Simulation summary

## monoclinic C2H6ClNO4S2 (P2_1/c)
r2SCAN+rVV10 results
average volume per atom: 11.1 Å³/atom
expt.: volume 11.69 Å³/atom (173 K, diffraction)